r2SCAN predicts that Fe1 Re2 Sn3 (Cmmm) (remark: doubtful) has an energy of formation of 0.27 eV per atom.

rVV10 predicts that Br3 Na1 Sn1 (Cmc2_1) has a calculated smallest direct gap of 2.386 eV.

r2SCAN gives AlB2-type CrB2 (P6/mmm) (+2.25% biaxial strain in the (11-20) plane, other dimensions held) a mean distance to the nearest neighbour of 1.933 Å, a shortest distance from Cr to its first shell of neighbours of 2.331 Å and a longest distance from Cr to its first shell of neighbours of 2.356 Å.

AM05 gives Ga3 P1 Sb2 (Imm2) a volume of 25.5 Å³ per atom.

r2SCAN+D3(BJ)-ATM gives Ca1 Li2 Na2 P2 (R-3m) (on the lattice of Na2Li2SrP2) a static permittivity of 15.4.

PET-OMat-S+D3(BJ) (machine-learned potential) gives Cu2MnSiSe2Te2 (Fmm2) a bulk modulus of 62 GPa.

r2SCAN gives TiSi2C3 (P63mc) (+3% uniaxial strain along [0001]) an energy relative to the unstrained cell of 12.49 meV/atom and a uniaxial stress, positive in tension of 11.85 GPa.

N12 gives PtMnTe4 (P2/m) (remark: not the ground state; doubtful: it includes the strain energy of another functional's geometry) an energy of formation of -0.21 eV per atom.

OFR2 predicts that Al1 Au1 Zr1 (F-43m) has a mean electron mass of 0.40 electron masses.

PBEsol gives Ru1 Ta3 W2 (Cmm2) a lowest optical phonon at the zone centre (negative if imaginary) of 57.93 cm⁻¹.

HSE06 predicts that A15 V3Ge (Pm-3n) (-1% uniaxial strain along [001]) has a volume of 13.1 Å³ per atom. Measurements on unstrained V3Ge (Pm-3n) find a volume of 13.48 Å³/atom (diffraction).

r2SCAN gives Ba1 In1 Sr2 (I4/mmm) a volume of 47.4 Å³ per atom.